First-principles data

## Ti2NiAl3, (10-10) film, about 9 Å thick (on the ordered crystal's own axes)
HSE12 results
calculated band gap: 0.00 eV

## ZnNi2Mn (space group I4/mmm, no. 139)
DFT-r2SCAN results
net magnetization: 1.10 Bohr magnetons per atom

## CsCuBr3 (space group I4/mmm), (100) surface, 3.7 Å film
DFT-PBEsol results
calculated band gap: 0.00 eV
experimental value: bulk CsCuBr3 (orthorhombic, face-sharing octahedral dimers, C2221): band gap 1.8 eV (powder, 300 K, diffuse reflectance UV-Vis)

## AlCo3Zr2(10-10) (space group P6_3/mmc, no. 194), film 13.1 angstroms in thickness
DFT (LDA) results
remark: doubtful: it includes the strain energy of another functional's geometry
surface energy: 2.67 J m-2

## Sn3AuSb (space group P2_1/c, no. 14)
DFT-PBEsol results
lowest zone-center optical phonon frequency (negative if imaginary): 19.54 cm⁻¹

## AgTiZr (space group P4/nmm, no. 129)
DFT-HSE06 results
calculated band gap: 0.00 eV

## Sr4SiGeO8 (space group F222, no. 22)
MACE-MPA-0 (machine-learned potential) results
arithmetic mean of the Voigt and Reuss shear moduli: 33.70 GPa
E_Hill: 88.87 GPa
maximum phonon frequency at Γ (simulation cell): 850.0 cm⁻¹
mixing energy relative to Sr2GeO4 and Sr2SiO4 in the Fddd structure: 2.555 meV atom⁻¹
Poisson's ratio (Voigt–Reuss–Hill average): 0.319
polycrystalline longitudinal sound velocity: 5.462 km/s

## ScAsTe (space group P4/nmm, no. 129)
PET-MAD-S 1.6 (machine-learned potential) results
c44: 32.02 GPa
Poisson's ratio (Voigt–Reuss–Hill average): 0.272
polycrystalline longitudinal sound velocity: 4.348 km/s
polycrystalline shear wave velocity: 2.434 km/s
elastic-constant Debye temperature T_D: 287.5 K

## CdSb2O6 (space group P-31m, no. 162), arsenic-on-antimony substitution, site fraction 1/6
DFT-PBEsol results
substitutional energy: 0.70 eV

## hcp Co (space group P63/mmc), (0001) surface, 9.9 Å film
DFT (LDA) results
surface energy: 2.79 J m-2
experimental value: Co (β (HCP), P63/mmc): mean surface energy 2.1 J/m²

## Ti5WCo4 (space group P4/mmm), (110) surface, 6.4 Å film
HISS results
N(E) within ~0.2 eV of E_F: 0.459 states/eV per atom

## Al2Ir6B (space group Fm-3m, no. 225)
PET-OMAD-S (machine-learned potential) results
arithmetic mean of the Voigt and Reuss shear moduli: 105.8 GPa
E_Hill: 281.4 GPa
c11: 397.4 GPa
c12: 213.6 GPa
c44: 116.3 GPa
Poisson's ratio (Voigt–Reuss–Hill average): 0.329